Compound & Symmetry & System & experiment & Functional & Remark & Result \\
\hline
HfPtS$_{2}$Se$_{2}$ & No. 10 & - & - & DFT (LDA) & - & cell volume per atom 20.7 Å³/atom \\
NbTiGeSi$_{3}$ & No. 5 & - & - & DFT-PBE & - & volumetric mass density 5.528 g/cm^3; average distance from each atom to its closest neighbor 2.577 angstrom; a 4.871 angstrom; unit-cell parameter b 8.428 angstrom; c-axis length 4.988 angstrom; ∠(a, c) of the conventional cell 119.1 deg \\
In$_{7}$GaAsSb$_{7}$ & No. 8 & - & - & RPBE & doubtful: it includes the strain energy of another functional's geometry & enthalpy of formation -0.13 eV per atom \\
rutile GeO2 & P42/mnm & -3.6% uniaxial strain along [001], other dimensions held & unstrained GeO2 (rutile, P42/mnm): band gap = 4.68 eV & PBE0@PBE & - & calculated smallest valence-to-conduction band gap at the same k-point 4.898 eV \\
MnS & No. 225 & - & ordered moment = 5 μB (α, for Mn, 4.2 K) & DFT-PBE & not the ground state & N(E) within ~0.2 eV of E$_{F}$ 0.596 states/eV per atom; mean carrier speed at the Fermi energy 5.770 10⁵ m/s; spin polarization P close to the Fermi level -18.54 %; maximum local spin moment 3.820 μB \\
ZrSi$_{2}$CGe$_{2}$ & No. 44 & - & - & SevenNet-l3i5 (machine-learned potential) & - & wavenumber of the lowest-lying optical phonon at the Brillouin zone centre (negative if imaginary) 76.64 1/cm \\
Sr2BiNbO6 & Pmm2 & - & - & MS2 & doubtful & hole conductivity effective mass (directional harmonic mean) 1.109 m_e \\
omega-Ti & - & - & Ti (P63/mmc): volume = 17.66 Å³/atom (diffraction) & SevenNet-l3i5 (machine-learned potential) & - & cell volume per atom 17.0 Å³/atom \\
TiAs & No. 225 & -1.5% biaxial strain in the (001) plane & - & DFT-PBE & without LO-TO splitting & highest-frequency Γ mode without LO–TO splitting 286 1/cm \\
Pb$_{2}$ZrTiO$_{6}$ & No. 38 & - & - & SevenNet-l3i5 (machine-learned potential) & - & cell volume per atom 14.5 Å³/atom \\
Au3InSb & P2/m & -3% uniaxial strain along [001] & - & vdW-DF-cx & - & N(E) within ~0.2 eV of E$_{F}$ 0.354 states/eV per atom \\
ZrTi2Mo3N6 & P3m1 & - & - & BLYP & doubtful: it includes the strain energy of another functional's geometry & enthalpy of formation -0.83 eV per atom \\
Ba$_{4}$FeNiO$_{8}$ & No. 7 & +1.5% biaxial strain in the (001) plane & - & HSEsol & - & magnetization M 0.43 μ_B/atom \\
AlZnInO$_{4}$ & No. 160 & - & - & DFT (LDA) & - & calculated smallest valence-to-conduction band gap at the same k-point 1.898 eV \\
CaTi$_{2}$ZrO$_{6}$ & No. 225 & - & - & DFT-PBEsol & - & enthalpy of formation -2.85 eV per atom \\
RuNiSi4 & P4/mmm & - & - & TPSS & - & N(E) within ~0.2 eV of E$_{F}$ 0.352 states/eV per atom \\